Computed values

With HSE, we obtain for monoclinic In₂BNP₂ [#8] a minimum optical phonon frequency ω_min at the Γ point (imaginary modes negative) of 81.91 cm^-1.
Calculations on hexagonal Cd₂MgS₃ (cadmium magnesium sulfide) [#186] with PET-OMat-S (machine-learned potential) yield a mean atomic volume of 25.1 A^3/atom.
Calculations on tetragonal gallium orthovanadate [#82] with GGA-PBEsol yield an E_form of -2.19 eV/atom.
Calculations on orthorhombic InAl₆P₇ (indium aluminum phosphide) [#44] with r²SCAN yield an E_form of -0.69 eV/atom.
Calculations on rhombohedral HfWTi₂C₄ (hafnium tungsten titanium carbide) [#160] (in the unit cell of TaWTi₂C₄) with GGA-PBEsol yield a mean density of states in a window of roughly ±0.2 eV centred on EF of 0.255 states/eV per atom.
With HSE, we obtain for CdSnO3 [P21/m] a mean atomic volume of 15.1 A^3/atom.
Calculations on tetragonal TiRu₅Si₄ (titanium ruthenium silicide) [#123] with r²SCAN yield a mean density of states in a window of roughly ±0.2 eV centred on EF of 0.268 states/eV per atom.
With SCAN0, we obtain for tetragonal MgBeGe₂As₄ [#82] (in the unit cell of MgBeGe₂P₄) a calculated bandgap of 2.27 eV.
Calculations on hexagonal SrNi₂Zn₃ intermetallic [#191] with PET-OMat-S (machine-learned potential) (remark: without LO-TO splitting) yield a highest phonon wavenumber at q = 0 (without LO–TO splitting) of 237 cm^-1.
Calculations on cubic dimagnesium silicide [#225] (+2% (111) biaxial strain) with SevenNet-0 (machine-learned potential) yield a mean atomic volume of 22.0 A^3/atom. Measurements on unstrained Mg2Si (Fm-3m) find a volume of 21.34 Å³/atom (diffraction).
Calculations on monoclinic ordered MgHf₀.₅Ti₀.₅N₂ [#10] (uniaxially strained by +1.5% along [001], zero transverse strain) with PET-OMAD-S (machine-learned potential) yield an E_strain of 3.226 meV/atom and an axial stress under uniaxial loading (tensile positive) of 6.528 GPa.
With GGA-PBEsol, we obtain for tetragonal NaZnCdGaO₄ [#82] an electron band mass of 0.21 m_0.
With vdW-DF-cx, we obtain for rhombohedral CuCNSe [#160] (in the unit cell of CuCNS) a calculated bandgap of 1.78 eV.
Calculations on rhombohedral ordered TiPdGe₀.₅Si₀.₅ [#160] with HSE yield a calculated bandgap of 1.04 eV.
With GGA-PBEsol, we obtain for tetragonal Al₂CS [#115] a bulk modulus B0 of 118 GPa.
Calculations on cubic ScNi₄Cu intermetallic [#216] (pressure: 2 GPa) with GGA-PBEsol (remark: without LO-TO splitting) yield a highest phonon wavenumber at q = 0 (without LO–TO splitting) of 414 cm^-1.